We ran r2SCANh on orthorhombic GaNdO3 and found that its Debye temperature θ_D is 517 K. In experiments on it, the Debye temperature is 514.2 K (77 K, from elastic constants, ultrasonic elastic constants).